Computed values

| Formula | Symmetry | Case | Theory | Remark | Result | experimental value |
|---|---|---|---|---|---|---|
| LuScMn4C4 | F222 | - | DFT (r2SCAN) | - | near-Fermi-level density of states (DOS, window half-width ≈ 0.4 eV) 0.668 states/eV per atom | - |
| chalcopyrite AgInSe2 | I-42d, tetragonal | substitutional chromium impurity at the indium site, site fraction 1/8 | hybrid DFT (HSE06) | - | substitution energy E_sub 1.10 eV | - |
| AlGa2In4O12Sc | P1, triclinic | - | DFT (r2SCAN) | - | heat of formation -2.27 eV per atom | - |
| AuIr3Y4 | P4/mmm, tetragonal | substitutional tantalum impurity at the yttrium site (13-fold site), Ta doping level: 12.5% | DFT (PBEsol) | - | near-Fermi-level density of states (DOS, window half-width ≈ 0.4 eV) 0.604 states/eV per atom | - |
| L12 Co3Ti | - | substitutional germanium impurity at the titanium site, Ge doping level: 25% | optB86b-vdW | - | near-Fermi-level density of states (DOS, window half-width ≈ 0.4 eV) 1.337 states/eV per atom; electron spin polarization in an energy window around E_F -48.37 %; total magnetization of the cell 10.58 μ_B; largest single-site spin moment (m_max) 1.015 μ_B | - |
| GaAl3N3As | P3m1 | (11-20) surface, 4.9 Å film | DFT (PBEsol) | - | electron affinity (EA) 4.15 eV | - |
| C40 TiSi2 | P6222 | (0001) surface, 6.5 Å film | hybrid DFT (HSE06) | - | calculated bandgap energy 0.00 eV | bulk TiSi2 (Fddd): band gap 0 eV (a metal, no gap) |
| Ru2CoNiAl4 | I4/mmm | (100) surface, 6.2 Å film | HISS | - | calculated bandgap energy 0.00 eV | - |
| HfIn2Ir2PdTi2Zn | Amm2, orthorhombic | - | BLYP | doubtful: it includes the strain energy of another functional's geometry | heat of formation -0.51 eV per atom | - |
| InAl4Sb5 | Imm2 | - | MACE-MPA-0+D3(BJ) (machine-learned potential) | - | K_0 57 GPa | - |
| AcH6Ir | R-3m, rhombohedral | substitutional lutetium impurity at the actinium site, site fraction 1/4 | hybrid DFT (HSE06) | - | calculated widest gap in the density of states around E_F 3.876 eV; calculated E_gap (HOMO-LUMO) 3.876 eV | - |
| CoGe2 (1 0 1) surface | I4/mcm, tetragonal | t_film = 7.5 Å | BLYP | - | calculated bandgap energy 0.00 eV | bulk CoGe2 (phase not stated): band gap 0 eV (metallic, no gap) |